Calculations on NbTaLi$_2$O$_6$ (R3, No. 146) with HSE yield a calculated bandgap energy of 5.01 eV.
With PBE+D3(BJ), we obtain for a two-dimensional crystal of HfSSe (P3m1, No. 156) (3 layers) a calculated bandgap energy of 0.60 eV.
With r²SCAN+D3(BJ), we obtain for the ordered Cs$_{0.5}$K$_{0.5}$F(110) surface (P4/mmm, No. 123) (11.4 Å film) a calculated bandgap energy of 5.23 eV.
Calculations on the Os$_2$BeSi(110) surface (Fm$\bar{3}$m, No. 225) (8.1 Å film) with GGA-PBEsol yield a calculated bandgap energy of 0.00 eV.
With HSE03, we obtain for ScLiS$_2$ (P$\bar{6}$m2, No. 187) a calculated bandgap energy of 1.76 eV.
Calculations on Al$_5$GaInPAs$_6$ (Cm, No. 8) with HSE06@PBE yield a calculated bandgap energy of 1.85 eV.
With GGA-PBE, we obtain for PdRu (P4/mmm, No. 123) a calculated bandgap energy of 0.00 eV.
In experiments on SnS1.25Se0.75 (alloy, P-3m1), the optical gap is 1.71 eV (300 K, piezoreflectance). With optB88-vdW, we obtain for ordered SnS$_{1.25}$Se$_{0.75}$ (Cm, No. 8) a calculated bandgap energy of 0.70 eV.
Calculations on ordered Sn$_{0.5}$Si$_{0.5}$O$_2$ (C222$_1$, No. 20) with PBE+D3(BJ) (remark: doubtful: it relaxed to a cell whose proportions differ from the given one's by over 8%) yield a calculated bandgap energy of 2.54 eV.
Calculations on the scheelite-type NaO$_4$I(001) surface (11.4 Å film) with DFT-LDA yield a calculated bandgap energy of 1.96 eV.
With HSE, we obtain for the (001) surface plane of KH (potassium hydride) (Fm$\bar{3}$m, No. 225) (16.8 Å film) (remark: doubtful: the cell, or its vacuum, may be too small for this result) a calculated bandgap energy of 3.81 eV.
Calculations on Ta$_2$ScYO$_8$ (P2, No. 3) with AM05 yield a calculated bandgap energy of 4.17 eV.
When Hf0.5Ti0.5O2 (orthorhombic, Pbcn) is measured, the optical gap is 3.42 eV (nanostructure, nanocrystalline sputtered film, allowed indirect transition, optical transmission). Calculations on ordered Hf$_{0.5}$Ti$_{0.5}$O$_2$ (I$\bar{4}$m2, No. 119) with DFT-LDA yield a calculated bandgap energy of 2.27 eV.
Calculations on SnHfS$_4$ (P2/m, No. 10) with LDA (VWN) yield a calculated bandgap energy of 0.00 eV.
Calculations on a sheet of Ge₄SSeTe₂ (P2₁/m, #11) (1-layer slab) with HSE yield a calculated bandgap energy of 1.20 eV.
As measured, bulk AlSb (zincblende, F-43m) has a band gap of 1.58 eV (300 K). With PBEsol+D3(BJ), we obtain for the wurtzite aluminium antimonide(11$\bar{2}$0) surface (P6$_3$mc, No. 186) (6.5 Å film) a calculated bandgap energy of 0.58 eV.